| compound | space group | theory | result | experiment |
|---|---|---|---|---|
| AlVTi | P6₃/mmc | r²SCAN | worst-axis resistivity scaling figure of merit ρ_0 × λ 88.5 ×10⁻¹⁶ Ω m² | - |
| SnGa₅Mg₄ | P4/mmm | r²SCAN | average net Bader charge per Mg atom 1.52 e; average net Bader charge per Ga atom -1.23 e; average net Bader charge per Sn atom 0.06 e | - |
| C₈H₉NO₃ | P2₁ | r²SCAN+rVV10 | electric field gradient V_zz at N -7.06 ×10²¹ V/m²; (V_xx − V_yy)/V_zz at the N site 0.23; magnitude of C_Q(N) 3.49 MHz; position of the highest-frequency peak in the nitrogen NQR spectrum 2.82 MHz | - |
| Li2UMoO6 | P1 | r²SCAN+U | DOS effective mass m_d* of the conduction band 24 m0; conduction band effective density of states N_c at 300 K 2.9e+21 per cm³; energy distance to the next-lowest conduction band with the same spin orientation 0.03 eV; effective mass (holes) 16 m0; m_h* (DOS) 17 m0; effective DOS N_v (T = 300 K) 1.7e+21 per cm³ | - |
| Bi₄Ni₃ | C2/m | r²SCAN | N(E_F) 0.56 per eV per atom | - |
| Ga₄Te₃ | Pnnm | HSE | theoretical smallest direct gap 0.60 eV; theoretical fundamental gap including spin–orbit effects 0.55 eV; theoretical smallest direct gap including spin–orbit coupling (SOC) 0.55 eV | - |
| Hf3CoPd2Zn3 | P-62m | r²SCAN | average Bader volume of Hf 14.3 Å^3; average Bader volume of Co 17.0 Å^3; average Bader volume of Pd 20.2 Å^3; average Bader volume of Zn 15.5 Å^3 | - |
| ZnNaCsH₄ | P2₁/m | r²SCAN | average net Bader charge per Cs atom 0.80 e; average net Bader charge per Na atom 0.86 e; average net Bader charge per Zn atom 0.56 e; average net Bader charge per H atom -0.56 e | - |
| CsICl₄ | C2/c | r²SCAN+rVV10 | average Bader volume of Cs 37.1 Å^3; average Bader volume of I 28.8 Å^3; average Bader volume of Cl 32.3 Å^3 | - |
| InSr₂Si | Amm2 | r²SCAN | elastic tensor component C11 85.2 GPa; elastic tensor component C12 19.8 GPa; elastic tensor component C13 19.3 GPa; elastic tensor component C22 67.6 GPa; elastic tensor component C23 18.4 GPa; elastic tensor component C33 70.4 GPa | - |
| CoRbSbF₆ | P3 | r²SCAN+U | abs(m_spin) on Co (SOC) 2.61 Bohr magnetons; total spin magnetic moment with spin-orbit coupling 3.00 μB per formula unit | - |
| AgNaC₂ | P4/mmm | r²SCAN shifted to the HSE06 gap | static refractive index n(0) 1.99; high-frequency dielectric constant 3.96; refractive index n (λ = 589 nm) 2.09; long-wavelength refractive-index anisotropy 0.405; refractive-index anisotropy at 589 nm 0.442; direct optical absorption onset E_onset at 1 μm⁻¹ 3.61 eV | - |
| CsCo2PdCl8 | R-3 | r²SCAN+U+rVV10 shifted to the HSE06 gap | theoretical onset–gap separation (E_onset − E_gap) 0.19 eV; direct optical absorption onset E_onset at 10 μm⁻¹ 1.96 eV; direct absorption coefficient at 589 nm 9.4 per μm; theoretical maximum power conversion efficiency of a 0.5 μm thick solar cell from direct absorption 22.0 % | - |
| GaZn₃Ca₄ | R3̄m | r²SCAN | interband ε_2 at 3 eV 5.9; interband ε_2 at 5 eV 5.0 | - |
| EuNiB3O7 | Cmme | r²SCAN+U | net magnetic moment μ 0.7 μB/atom | - |
| La2Pt4AuSi3 | P-4m2 | r²SCAN | formation energy -1.0 eV/atom | - |
| SnGaMg₆ | P4/mmm | r²SCAN | cell volume per atom 21 Å^3/atom | - |
| Zr₂CP | R3̄m | r²SCAN | interband ε_2 at 0.5 eV 6.4; interband ε_2 at 0.75 eV 8.7; interband ε_2 at 1 eV 8.1; interband ε_2 at 1.25 eV 7.0; interband ε_2 at 1.5 eV 7.1; interband ε_2 at 2 eV 15 | - |
| Co₄YSi | P6̄m2 | r²SCAN | magnetisation μ_0M 0.78 T; spin polarization at E_F -34 % | Co4YSi (hexagonal CaCu5-type, P6/mmm): saturation moment per atom = 0.4483 μB (powder, 5 K, SQUID magnetisation) |
| TiCaS₃ | P1 | r²SCAN | cell volume per atom 24 Å^3/atom | - |
| D022 Al₃V | I4/mmm | r²SCAN | N(E_F) 0.17 per eV per atom | - |
| Al₃Cu₇Y₂ | P2/m | r²SCAN | L* (CIELAB colour) 76; CIELAB red-green coordinate a* 8; CIELAB b* 15; C* 17 | - |
| BiLi | P4/mmm | r²SCAN | shortest Li–Bi distance 3.19 Å | - |
| ZnMgS₂ | Pna2₁ | r²SCAN | Zn 3d orbital occupancy per atom 10; DOS-weighted average of E − E_VBM over occupied Zn 3d states -5.62 eV; S 3p orbital occupancy per atom 5.4; DOS-weighted average of E − E_VBM over occupied S 3p states -1.88 eV | - |